DFT results

| compound | symmetry | system | functional | remark | result | experimental value |
|---|---|---|---|---|---|---|
| In32RhS31 | #1 | - | r2SCAN meta-GGA | - | density 5.04 g/cm³; energy above competing phases 46 meV/atom; cohesive energy 3.37 eV/atom | - |
| In4Se3S2 | #156 | - | r2SCAN+rVV10 | - | volume 27.0 Å³ per atom | - |
| LaBi3Fe4O12 | #6 | neutral O monovacancy, O-rich | r2SCAN+U | - | defect formation energy 3.70 eV | - |
| ordered KTe0.5S1.5 | #147 | - | r2SCAN+rVV10 | - | energy of formation -0.86 eV per atom | - |
| AgCu2PS4 | Pmn21 | (010) surface | r2SCAN meta-GGA | - | ionization potential 5.35 eV | - |
| WIrB4 | #187 | - | r2SCAN meta-GGA | - | energy of formation -0.24 eV per atom | - |
| B20 CoSi | P213 | interstitial Cl | r2SCAN meta-GGA | with the framework broken | binding energy of one added Cl atom -8.38 eV | - |
| ZnAlAsSe | #31 | - | r2SCAN meta-GGA | - | bulk modulus 69 GPa | - |
| Ca3Ga2Si2 (001) surface | #71 | - | r2SCAN meta-GGA | - | work function 2.15 eV | - |
| MnIr3Al4 | #47 | - | r2SCAN meta-GGA | - | largest atomic moment 3.10 μB; magnetisation 0.31 T; size of the spin polarisation at Fermi level 10 %; lead of parallel spins over the best other order 28 meV per magnetic atom | - |
| AgCu8Mg16In7Se32 | #1 | - | r2SCAN+rVV10 | - | volume 25.1 Å³ per atom | - |
| Ir2Ga5 (10-1) surface | #15 | - | r2SCAN meta-GGA | - | surface energy 1.06 J/m² | - |
| ScIn | #123 | - | r2SCAN+rVV10 | - | largest atomic moment 0.39 μB; magnetisation 0.00 T; size of the spin polarisation at Fermi level 0.00 %; lead of parallel spins over the best other order -4 meV per magnetic atom | - |
| ordered Sr1.5Ca0.5MnO4 | #99 | - | r2SCAN meta-GGA | - | shear modulus 87 GPa; Young's modulus 216 GPa | - |
| stannite Cu2ZnGeS4 | #121 | - | HSE06 hybrid DFT | - | energy of the cheapest swap of two unlike atoms 0.22 eV | - |
| tetragonal GeO2 | - | - | HSE06 hybrid DFT | - | volume 9.3 Å³ per atom | volume 9.20 Å³/atom (diffraction) |
| TaAl (010) surface | #65 | - | r2SCAN meta-GGA | - | surface energy 2.19 J/m² | - |
| RbDySe4 | #125 | - | HSE06 hybrid DFT | 4f levels left out | calculated band gap 1.23 eV | - |
| full-Heusler Fe2VAl (331) surface | - | no spin | r2SCAN+rVV10 | - | surface energy 3.97 J/m² | - |
| HfZrO4 | P21/c | (11-1) surface | HSE06, as a correction to r2SCAN | - | electron affinity by HSE06 3.00 eV; ionisation energy by HSE06 8.42 eV | - |
| Sr3MoO6 | R-3 | - | HSE06 hybrid DFT | - | energy of formation -2.64 eV per atom | - |
| PmIr2P2 | P4/nmm | - | r2SCAN meta-GGA | - | volume 16.5 Å³ per atom | - |
| TbNiZn | #189 | - | r2SCAN meta-GGA | - | volume 17.6 Å³ per atom | - |
| Lu2(HPO3)3 | #62 | - | r2SCAN meta-GGA | - | electron self-trapping energy 1.97 eV; depth of the self-trapped electron's level 5.16 eV | - |